Computed values

With BLYP, we obtain for BaAl4 [I4/mmm] (+1.5% uniaxial strain along [001]) a density of states within about 0.2 eV of the Fermi level of 0.278 states/eV per atom, an energy relative to the unstrained cell of 1.491 meV/atom and a uniaxial stress, positive in tension of 1.198 GPa.
With PET-OMat-S (machine-learned potential), we obtain for trigonal manganese ruthenium cobalt germanide MnRuCo2Ge2 [P-3m1] a bulk modulus of 183 GPa.
With GFN1-xTB (tight binding), we obtain for triclinic Sn2Si7C [P1] (+1.2% biaxial strain parallel to (001)) an energy relative to the unstrained cell of 2.669 meV/atom and a mean in-plane stress, positive in tension of 1.723 GPa.
With DFT-PBE, we obtain for trigonal TaTiAl10 intermetallic [P312] (remark: doubtful: it includes the strain energy of another functional's geometry) an energy of formation of -0.2 eV/atom.
With DFT-PBEsol, we obtain for tetragonal vanadium(IV) oxide [I4/mmm] (+1% uniaxial deformation along [001]) a net moment of 0.3 μB/atom.
With DFT-PBEsol, we obtain for rhombohedral MgCdSnGeO6 [R3] (+1% uniaxial deformation along [1-100]) a mean electron mass of 0.23 m_e.
Calculations on HfZrSnS6 [P3m1] (+1% biaxial strain in the (0001) plane) with PBE+D3(BJ) yield a lattice constant a of 3.668 Å, a lattice constant c of 17.19 Å, a density of 4.815 g/cm³, a mean distance to the nearest neighbour of 2.565 Å, a shortest distance from Zr to its first shell of neighbours of 2.564 Å and a longest distance from Zr to its first shell of neighbours of 2.565 Å.
With DFT-r2SCAN, we obtain for CdZn5S6 [P3m1] (at 1.5 GPa) a lattice constant a of 3.828 Å, a lattice constant c of 18.97 Å, a density of 4.355 g/cm³, a mean distance to the nearest neighbour of 2.330 Å, a shortest distance from S to its first shell of neighbours of 2.306 Å and a longest distance from S to its first shell of neighbours of 2.511 Å.
With PBE+D3(BJ), we obtain for InGa3Se3S [P3m1] (remark: without LO-TO splitting) a top optical phonon of 302 cm-1.
Calculations on CaCu5-type YCu5 [P6/mmm] with revTPSS (remark: doubtful: the average over energy may be far from the value at the Fermi level itself, and can even change the other way) yield a density of states within about 0.2 eV of the Fermi level of 0.564 states/eV per atom.
Calculations on SiO2 [P6522] (+1.5% uniaxial strain along [0001], other dimensions held) with DFT-PBEsol yield a mean distance to the nearest neighbour of 1.618 Å, a shortest distance from O to its first shell of neighbours of 1.618 Å and a longest distance from O to its first shell of neighbours of 1.618 Å.
With vdW-DF-cx, we obtain for trigonal GaAlNSb [P3m1] (remark: doubtful) a mean Fermi velocity of 7.949 10⁵ m/s.
Calculations on trigonal Al6P2NAs3 [P31m] with MACE-MPA-0 (machine-learned potential) yield an energy of formation of -0.6 eV/atom.
Calculations on cubic indium gallium nitride In3GaN4 [P-43m] (+3.6% (110) biaxial strain, out-of-plane dimension fixed) with optB88-vdW yield a computed band gap of 0.0 eV.
With LAK, we obtain for tetragonal strontium silver silicide SrAg2Si2 [I4/mmm] (under 4 GPa pressure) a volume of 20 Å³/atom. Experimentally, SrAg2Si2 (I4/mmm) at ambient pressure has a volume of 20.11 Å³/atom (diffraction).
With r2SCAN+D3(BJ), we obtain for monoclinic MgHfSi2O7 [C2] a hole mass (harmonic mean over directions) of 2.494 m_e.